Simulation summary

When LaYPt4Ge4 (P4mm) is calculated with PBE, the volume is 20 Å³ per atom.

When a 2D sheet of BiSbS$_{3}$ is calculated with PBE, the hole mass (harmonic mean over directions) is 1.234 m_e.

When rock-salt HfC (Fm$\bar{3}$m) (+3% (110) biaxial strain, out-of-plane dimension fixed) is calculated with PBE, the lowest optical phonon at the zone centre (negative if imaginary) is 351.6 cm⁻¹.

We ran PBEsol on Ca$_{2}$Pd$_{2}$Ge (Fdd2) and found that its density of states within about 0.2 eV of the Fermi level is 0.323 states/eV per atom.

When HfSiC2 (P3m1) is calculated with PBE, the mean electron effective mass is 0.73 electron masses.

We ran PBEsol on La$_{4}$TiCAs$_{4}$ (P$\bar{6}$m2) (pressure: 4 GPa) and found that its change in volume is -6.633 %.

When Ga$_{7}$AlAs$_{8}$ (P$\bar{4}$m2) is calculated with GFN1-xTB (tight binding), the volume is 24 Å³ per atom.

As measured, SnO2 (P42/mnm) has a band gap of 3.6 eV (bulk). When SnO$_{2}$ (P4$_{2}$/nmc) is calculated with B3LYP, the calculated band gap is 2.9 eV.

We ran PBE+D3(BJ) on TiS$_{2}$ (P$\bar{3}$m1) ((0001) biaxial strain, ε = -3%) and found that its strain normal to the (0001) plane is 1.257 %.

We ran r2SCAN on Hf$_{3}$V$_{2}$N$_{5}$ (Immm) and found that its net magnetic moment is 0.5 μB per atom.

We ran PBEsol on HfZrCN (P3m1) (ε_[1$\bar{1}$00] = -1.2%, uniaxial) and found that its density of states within about 0.2 eV of the Fermi level is 0.310 states/eV per atom, its mean Fermi velocity is 5.184 10⁵ m/s, its energy relative to the unstrained cell is 2.389 meV/atom and its uniaxial stress, positive in tension is -5.111 GPa.

We ran PET-MAD-S 1.6 (machine-learned potential) on B2 WMo (Pm$\bar{3}$m) ((001) biaxial strain, ε = -0.75%) (remark: without LO-TO splitting) and found that its highest zone-center phonon frequency is 181 cm⁻¹.

We ran PBE on Na3LiZn2S4 (Imm2) (+1.6% uniaxial strain along [100]) and found that its volume is 21 Å³ per atom.

When a 2D sheet of MnBi$_{2}$Te$_{4}$ (biaxial strain ε$_{∥}$ = +1%) is calculated with RPBE, the ionization potential is 4.8 eV.

We ran RPBE on SnSi2O6 (C2) and found that its mean electron effective mass is 0.61 electron masses.

We ran PBEsol on In$_{5}$Al$_{2}$P$_{2}$As$_{5}$ (R3m) (+2% uniaxial deformation along [0001], cell otherwise fixed) and found that its energy relative to the unstrained cell is 3.754 meV/atom and its uniaxial stress, positive in tension is 2.308 GPa.

We ran PBEsol on Ba$_{2}$ZrTiO$_{6}$ (Fm$\bar{3}$m) (starting from the Fm-3m structure) and found that its lowest optical phonon at the zone centre (negative if imaginary) is 119.1 cm⁻¹, its mean electronic relative permittivity is 5.700, its long-wavelength refractive index (mean over directions) is 2.388 and its birefringence (extraordinary less ordinary index) is 0.000.

We ran PET-OMAD-S+D3(BJ) (machine-learned potential) on AgInPCl (P3m1) ((10$\bar{1}$0) biaxial strain, ε = +4.5%) and found that its energy relative to the unstrained cell is 23.11 meV/atom and its mean in-plane stress, positive in tension is 3.345 GPa.

We ran HSE06@PBE on ZrSi$_{3}$O$_{8}$ (C2) (+3% [010]/[100] shear strain) and found that its calculated band gap is 6.9 eV.

As measured, unstrained GaN (zincblende, F-43m) has a static permittivity of 9.3. When zinc-blende GaN (+2.4% (001) biaxial strain, out-of-plane dimension fixed) is calculated with PBEsol, the static dielectric constant is 11.

We ran PBE on Re3Mn3In2C2 (P-4m2) (-3% biaxial strain in the (001) plane) (remark: not the ground state) and found that its calculated band gap is 0.0 eV.

When AlSn (R$\bar{3}$m) is calculated with PBE, the calculated band gap is 0.0 eV.

In the lab, Te (P3121) shows a longitudinal speed of sound of 2610 m/s, or 2.61 km/s, a transverse speed of sound of 1.41 km/s (polycrystal, 98% dense, ultrasonic pulse-echo) and a Debye temperature of 153 K (trigonal). We ran MACE-MPA-0 (machine-learned potential) on Te-I (remark: doubtful: it relaxed to a cell whose proportions differ from the given one's by over 8%) and found that its longitudinal speed of sound in a polycrystal is 2.914 km/s, its transverse speed of sound in a polycrystal is 1.242 km/s and its elastic Debye temperature is 130.8 K.

When a sheet of SnGeO4 is calculated with PBE+D3(BJ), the electron affinity is 6.1 eV.